DFT results

Se₂Te (No. 12) (+2% uniaxial strain along [001], other dimensions held) was studied in r²SCAN+D3(BJ), where its avg. NN distance rNN equals 2.552 Å, its shortest Se–neighbor distance in the first coordination shell equals 2.401 Å and its longest center-to-vertex distance in the Se coordination polyhedron equals 2.401 Å.

Within r²SCAN+D3(BJ), HfMoS₃Te (No. 156) (at 4 GPa) is found to have a density of states N(E) averaged over approximately EF ± 0.2 eV of 0.597 states/eV per atom.

Within r²SCAN, delta′-niobium nitride (No. 194) (+0.8% uniaxial strain along [0001]) is found to have an atomic volume of 10.7 Å³ per atom. As measured, unstrained NbN (P63/mmc) has a volume of 10.55 Å³/atom (diffraction).

Ca₃P₄Zn₂ (No. 12) was studied in MACE-MPA-0 (machine-learned potential), where its formation energy from the elements equals -0.87 eV per atom.

PtRhV₂ (No. 123) was studied in LDA, where its atomic volume equals 13.2 Å³ per atom.

MoTa₂Ti (No. 216) was studied in LDA, where its atomic volume equals 16.1 Å³ per atom.

AsBiLu₂O₈ (No. 5) was studied in PBEsol, where its static k value equals 19.8.

Ti2VGe6 (C222) was studied in HSE06, where its formation energy from the elements equals -0.34 eV per atom.